[r2SCAN+rVV10] Heusler ScPd2In (Fm-3m): shear modulus μ = 46 GPa, tensile modulus = 124 GPa
[r2SCAN meta-GGA] Zr6ZnSn (P-6m2): magnetization M = 0.00 μ_B/atom
[derived from the RPA on the volume (on r2SCAN's orbitals)] Tc2Ge (I4/mmm): density (RPA) = 10.65 g cm⁻³
[the RPA on the volume (on r2SCAN's orbitals)] beta-lithium orthotantalate: equilibrium volume V_0 within the random phase approximation (RPA) = 9.29 Å³/atom; vs measured: volume 9.43 Å³/atom (293 K, diffraction)
[r2SCAN meta-GGA] V2MoSnH (Ama2): magnetization M = 0.00 μ_B/atom
[r2SCAN meta-GGA] K2Mg3SiP4 (C222): ΔH_f = -0.69 eV atom⁻¹
[HSE06 hybrid DFT] KTl2ScF6 (Fm-3m): calculated E_gap = 5.99 eV
[r2SCAN+rVV10] CoSn3 (Cmce), (100) surface: work function Φ = 4.37 eV
[r2SCAN meta-GGA] ReMnIr6 (P4/mmm): volume = 14.2 Å³/atom
[r2SCAN meta-GGA] Cu3Ni4ZrO12 (Im-3): D_calc = 6.49 g cm⁻³, energy above the convex hull of competing phases = 52 meV per atom, energy of cohesion = 4.80 eV atom⁻¹, total density of states (TDOS) at E_F = 0.20 per eV per atom
[HSE06 hybrid DFT] Na2MnSn3O8 (R3m): calculated smallest direct band-gap energy E_g,dir = 2.52 eV, D_calc = 4.90 g cm⁻³, energy above the convex hull of competing phases = 34 meV per atom
[r2SCAN meta-GGA] CeFe2H6 (Cmmm): D_calc = 5.60 g cm⁻³, energy above the convex hull of competing phases = 47 meV per atom, energy of cohesion = 3.30 eV atom⁻¹, total density of states (TDOS) at E_F = 0.18 per eV per atom
[r2SCAN meta-GGA] NiPdSi2 (P21/m): magnetization M = 0.00 μ_B/atom
[r2SCAN meta-GGA] double perovskite Ba2MnMoO6 (Fm-3m): magnetization M = 0.00 μ_B/atom
[r2SCAN meta-GGA] Sc5PS4 (Immm): magnetization M = 0.00 μ_B/atom
[r2SCAN+U] Al2V2O7 (C2/c): volume = 11.4 Å³/atom
[r2SCAN+U+rVV10] Na2Cu5Si4O14 (P-1) (remark: the magnetic order is undecided): magnetization M = 0.12 μ_B/atom
[G0W0 with spin-orbit coupling] ordered CdTe0.8Se0.2 (I-4): calculated E_gap = 1.49 eV; vs measured: CdTe0.8Se0.2 (alloy, F-43m): band gap 1.43 eV (photoluminescence)
[r2SCAN meta-GGA] Li3Ga(BO3)2 (P-1): magnetization M = 0.00 μ_B/atom
[r2SCAN+U+rVV10] Cu3Mo2O9 (Pnma): volume = 13.4 Å³/atom; vs measured: volume 13.74 Å³/atom (diffraction)
[r2SCAN+rVV10] KNa4Cl5 (C2/m): bulk modulus B_0 = 27 GPa
[r2SCAN meta-GGA] potassium arsenite (KAsO2) (Cc): volume = 17.8 Å³/atom; vs measured: KAsO2 (Pbcm): volume 18.03 Å³/atom (diffraction)
[r2SCAN+rVV10] (100) Hg2ZnTeS2 surface (Cmc21): surface energy = 0.32 J/m^2
[derived from the RPA on a second structure type (on r2SCAN's orbitals)] wurtzite magnesium telluride: abs(E_RPA − E_RPA(rock salt)) = 50 meV per atom